Calculated properties

- Na-Pd-Ga compound NaPdGa (Pnma): DFT-r2SCAN bandwidth of hyperbolic dispersion 0.00 eV, chroma C* 7, lightness L* 85, CIE a* 1, b* 7, minimum principal-axis plasma energy ħω_p,min 3.98 eV
- CsCl·3H2O (P-6): DFT-HSE06 theoretical direct band gap 6.75 eV
- cesium heptafluorotungstate(VI) (Pa-3): DFT-r2SCAN high-frequency dielectric constant 2.25, lowest zone-center optical phonon frequency 25 1/cm, wavenumber of the highest vibrational mode at the Brillouin zone center with TO–LO splitting 698 1/cm
- TcAs (technetium arsenide) (Pnma): DFT-r2SCAN density ρ 9.40 g/cm3, decomposition energy ΔEd (compound minus competing phases) 30 meV per atom, E_coh 4.80 eV atom⁻¹, total density of states (TDOS) at EF 0.90 per eV per atom
- K2F3 (potassium fluoride) (I4/mmm): r2SCAN+rVV10 V/N 18.0 Å^3/atom
- ScRh2Pb (I4/mmm): DFT-r2SCAN density ρ 11.14 g/cm3, E_coh 5.12 eV atom⁻¹, total density of states (TDOS) at EF 0.276 per eV per atom
- BaSi6 (barium silicide) (C2/m): r2SCAN+rVV10 V/N 22.1 Å^3/atom; vs observed: BaSi6 (Cmcm): volume = 19.84 Å³/atom (293 K, diffraction)
- potassium hexaiodotellurate(IV) (P2_1/c): r2SCAN+rVV10 conduction-band effective mass 0.75 m₀
- Rb2PdI2Br4 (I4/mmm): DFT-r2SCAN high-frequency dielectric constant 9.97
- Sn3SeS2 (P2_13): DFT-r2SCAN static relative permittivity 18.9
- Li3Pb2Cl7 (lithium lead chloride) (C2/m): r2SCAN+rVV10 density ρ 4.43 g/cm3, E_coh 3.46 eV atom⁻¹
- cesium hexachloroprotactinate(IV) (Fm-3m), element: Cs: PBEsol, harmonic lowest ω_opt(Γ) (PBEsol, negative if imaginary) 20 1/cm, ω_max(Γ) (PBEsol, no NAC) 301 1/cm, lowest phonon frequency at cell-doubling q-points (PBEsol, negative if imaginary) 19 1/cm, GGA-PBEsol frequency of the leading phonon instability (negative, 0 if absent) 0 1/cm, ω_max (PBEsol phonons) 301 1/cm, mean vibrational frequency calculated with the PBEsol functional 110 1/cm
- Y2SiBr (P6_3/mmc): phonons alone in PBEsol, at 300 K electron mean free path at 300 K 6.0 nm
- Pt3O6(NO2)(NO3) (P312): r2SCAN+D4 theoretical direct band gap 0.88 eV
- LiAgTe (lithium silver telluride) (F-43m): DFT-HSE06 theoretical electronic band gap 1.61 eV
- ScAl3N4 (scandium aluminum nitride) (Pmn2_1): DFT-HSE06 theoretical electronic band gap 5.06 eV
- K2AgSbBr6 (Fm-3m): r2SCAN+rVV10 conduction-band effective mass 0.28 m₀
- BaAu (Cmcm): DFT-r2SCAN density ρ 8.23 g/cm3, decomposition energy ΔEd (compound minus competing phases) -28 meV per atom, E_coh 3.52 eV atom⁻¹, total density of states (TDOS) at EF 0.74 per eV per atom
- TlAlO2 (thallium aluminum oxide) (R-3c): DFT-r2SCAN largest principal effective mass of holes 1.51 m₀, vertical energy spacing from the valence band edge to the next band below 0.72 eV, closest approach in energy of the next band to the lowest conduction band in the vicinity of the CBM 0.00 eV, minimum splitting between the top two valence bands near the VBM 0.59 eV
- MgCdS2 (magnesium cadmium sulfide) (P-4m2): HSE06+D3 theoretical direct band gap 3.29 eV, density ρ 3.61 g/cm3, decomposition energy ΔEd (compound minus competing phases) 60 meV per atom
- BaRhGe (barium rhodium germanide) (P4/nmm): DFT-r2SCAN ΔHf -0.76 eV atom⁻¹
- Mg3Pd4Sb4 (magnesium palladium antimonide) (P-43m), wavelength: 633, thickness: 10: DFT-PBEsol minimum principal-axis plasma energy ħω_p,min 5.40 eV, photon-energy span of the optically clear window above the lowest-lying plasmon mode 0.00 eV, reflectance (633 nm) 79 %, plasmonic figure of merit −ε′/ε″ at 633 nm 2.61, lightness L* 73, CIE a* 36
- NaBa2(BO3)F2 (P-42_1m): DFT-r2SCAN density ρ 4.83 g/cm3, decomposition energy ΔEd (compound minus competing phases) 78 meV per atom, E_coh 5.55 eV atom⁻¹
- NaSrHg2 (Fm-3m): DFT-PBEsol V/N 27.5 Å^3/atom